Computed values

Task: estimate the r2SCAN result for Al1 O3 Tl1 (space group P63/mmc).
Answer: mean atomic volume 11.6 A^3/atom

Task: estimate the r2SCAN+rVV10 result for Hg6 La1 O24 Ti8 Tl1 (space group Pm-3).
Answer: mean atomic volume 11.5 A^3/atom

Q: What does r2SCAN give for Be2 C2 Si1 (space group P-4m2)?
A: The mean atomic volume is 8.1 A^3/atom.

Task: estimate the r2SCAN+rVV10 result for Co5 Ge5 Li3 Sc1 Ti1 V3 (space group Cm).
Answer: mean atomic volume 12.6 A^3/atom

Task: estimate the r2SCAN result for Sr2AlVO6 (space group Fm-3m).
Answer: mean atomic volume 10.9 A^3/atom

Task: estimate the r2SCAN result for H1 P3 Si3 (space group Pnma).
Answer: mean atomic volume 21.2 A^3/atom

Q: What does r2SCAN give for LiSi3B (space group Pnma)?
A: The mean atomic volume is 14.3 A^3/atom.

Q: What does r2SCAN+rVV10 give for In7 Ir9 S24 (space group C2/m)?
A: The mean atomic volume is 20.4 A^3/atom.

Task: estimate the r2SCAN+rVV10 result for BaSbSe2F (space group P21).
Answer: mean atomic volume 27.6 A^3/atom
When BaSbSe2F (P-1) is measured, the volume is 26.88 Å³/atom (293 K, diffraction).

Task: estimate the r2SCAN+rVV10 result for Al2 As3 Ga1 Si2 (space group R3m).
Answer: mean atomic volume 22.0 A^3/atom

Q: What does r2SCAN give for SrNdGaO4 (space group Cmcm)?
A: The mean atomic volume is 13.0 A^3/atom.

Q: What does r2SCAN+rVV10 give for Be1 Te8 Zn7 (space group F-43m)?
A: The mean atomic volume is 27.4 A^3/atom.

Task: estimate the r2SCAN+U result for Na2FeRhO4 (space group P2/m).
Answer: mean atomic volume 10.7 A^3/atom

Q: What does r2SCAN+rVV10 give for Cr1 Fe1 H2 O4 (space group R3m)?
A: The mean atomic volume is 8.9 A^3/atom.

Task: estimate the PBEsol result for N2 Rh1 Ti4 (space group I4/mmm).
Answer: mean atomic volume 11.9 A^3/atom

Task: estimate the r2SCAN result for Fe1 Ni2 O4 (space group Fd-3m).
Answer: mean atomic volume 9.8 A^3/atom

Q: What does r2SCAN+rVV10 give for In3 S2 Se2 (space group R-3m)?
A: The mean atomic volume is 23.7 A^3/atom.

Q: What does r2SCAN give for rhombohedral perovskite BiAlO3?
A: The mean atomic volume is 11.1 A^3/atom.

Task: estimate the r2SCAN result for La1 Na1 O6 Pt2 (space group R3).
Answer: mean atomic volume 13.4 A^3/atom

Q: What does HSE06 give for Bi1 O3 Rh1 (space group R3c)?
A: The mean atomic volume is 12.3 A^3/atom.

Task: estimate the r2SCAN result for Bi1 Tl1 (space group P21/m).
Answer: mean atomic volume 32.6 A^3/atom

Task: estimate the r2SCANh result for brannerite cadmium metavanadate.
Answer: mean atomic volume 11.9 A^3/atom
Experimentally, it has a volume of 12.01 Å³/atom (diffraction).

Task: estimate the r2SCAN result for Au12 Re3 Ta8 W1 (space group P4/mmm).
Answer: mean atomic volume 17.1 A^3/atom

Task: estimate the r2SCAN result for zirconium germanate (space group I41/a).
Answer: mean atomic volume 10.5 A^3/atom
When it is measured, the volume is 10.41 Å³/atom (diffraction).

Task: estimate the r2SCAN result for Ca1 Mg1 N2 (space group R-3m).
Answer: mean atomic volume 13.7 A^3/atom

Q: What does r2SCAN give for GaAl4N5 (space group R3m)?
A: The mean atomic volume is 10.6 A^3/atom.

Q: What does r2SCAN give for Al2 C1 Te1 (space group Pna21)?
A: The mean atomic volume is 18.7 A^3/atom.

Task: estimate the r2SCAN+U result for Zn3Ni13O16 (space group P4/mmm).
Answer: mean atomic volume 9.2 A^3/atom

Q: What does HSE06 give for Cu4SnP10 (space group R3m)?
A: The mean atomic volume is 18.4 A^3/atom.

Task: estimate the r2SCAN+D4 result for titanium monotelluride (space group P4/nmm).
Answer: mean atomic volume 22.9 A^3/atom
In the lab, TiTe (P63/mmc) shows a volume of 20.34 Å³/atom (diffraction).

Task: estimate the r2SCAN result for Hf1 Ru1 Te1 Zr1 (space group P4/nmm).
Answer: mean atomic volume 19.9 A^3/atom

Task: estimate the r2SCAN+rVV10 result for Al1 C4 N1 Si4 (space group Pmc21).
Answer: mean atomic volume 10.3 A^3/atom